Computed values

PBE+D3(BJ) run on VScTe10 [No. 38], 2D form, 2-layer-thick film finished: maximum atom-resolved spin moment = 1.121 μ_B
PBE run on Ni2FeMn [No. 123] finished: maximum atom-resolved spin moment = 3.385 μ_B
r2SCAN run on NdN [Fm-3m] finished: maximum atom-resolved spin moment = 2.715 μ_B [expt.: ordered moment 2.69 μB (for Nd, by neutron diffraction, on a powder)]
PBE run on NbVO4 [No. 119], (100) surface plane, slab thickness = 5.8 Å finished: maximum atom-resolved spin moment = 1.517 μ_B
r2SCAN run on barium titanium oxide [No. 6], neutral missing Ti atom, supercell size: 30 atoms finished: maximum atom-resolved spin moment = 0.484 μ_B
r2SCAN run on TaTiO4 [No. 109] finished: maximum atom-resolved spin moment = 0.626 μ_B
vdW-DF-cx run on TiHf3O8 [No. 42], substitutional La on the Hf site (8-fold site), 1 of 6 replaced finished: maximum atom-resolved spin moment = 0.186 μ_B
PBEsol run on B20 iron monosilicide, substitutional Co on the Fe site, 6.25% Co doping finished: maximum atom-resolved spin moment = 0.250 μ_B
LDA run on Bi2MnSe2Te2 [No. 166] finished: maximum atom-resolved spin moment = 4.174 μ_B, harmonic average of the effective mass of holes over crystal directions = 0.213 m_0, Hill-averaged shear modulus GH = 26.53 GPa, isotropic Young's modulus in the Voigt–Reuss–Hill (VRH) scheme = 67.16 GPa, second-order elastic constant C11 = 90.33 GPa, second-order elastic constant C12 = 32.36 GPa
r2SCAN run on Ti2LaKO6 [No. 123], neutral missing Ti atom, supercell size: 40 atoms finished: maximum atom-resolved spin moment = 0.627 μ_B
PBE run on AgAuNiPd [No. 8] finished: maximum atom-resolved spin moment = 0.481 μ_B
rVV10 run on MoPtS3Se [Pm], sheet, 3 layers finished: maximum atom-resolved spin moment = 0.000 μ_B
LDA run on chromium oxybromide [No. 59] finished: maximum atom-resolved spin moment = 3.078 μ_B
PBEsol run on Cd3S2Se [No. 156], neutral interstitial Cd, supercell size: 24 atoms finished: maximum atom-resolved spin moment = 0.003 μ_B
PBE+D3(BJ) run on poitevinite (H2CuSO5), 2D form, 1L nanosheet finished: maximum atom-resolved spin moment = 0.629 μ_B
PBEsol run on Co3LiO6 [No. 12] finished: maximum atom-resolved spin moment = 0.545 μ_B
PBEsol+D3(BJ) run on trigonal tellurium [No. 154], neutral monovacancy, +1% biaxial strain in the (0001) plane, 27-atom supercell finished: maximum atom-resolved spin moment = 0.001 μ_B
PBE run on PdCs2I6 [No. 225], neutral missing Pd atom, supercell size: 36 atoms finished: maximum atom-resolved spin moment = 0.000 μ_B
PBE run on CrNaSe2 [No. 166] finished: maximum atom-resolved spin moment = 3.044 μ_B [expt.: ordered moment 2.3 μB (for Cr, neutron diffraction)]
r2SCAN run on Zn4MnSe5 [No. 160], (11-20) surface plane, slab thickness = 8.2 Å finished: maximum atom-resolved spin moment = 4.324 μ_B
mBJ run on InScYN3 [No. 156], substitutional Sr on the Sc site, 1 of 4 replaced finished: maximum atom-resolved spin moment = 0.151 μ_B
revPBE run on RbNiCl3 [P63/mmc] finished: maximum atom-resolved spin moment = 1.447 μ_B [expt.: ordered moment 1.6 μB (for Ni, extrapolated to 0 K)]
r2SCAN run on Ca2Mn3O8 [C2/m] (remark: not the ground state) finished: maximum atom-resolved spin moment = 2.524 μ_B [expt.: ordered moment 2.5 μB (for Mn, 4 K, neutron powder diffraction)]
PBEsol run on RuSc2LaO6 [No. 146] finished: maximum atom-resolved spin moment = 0.591 μ_B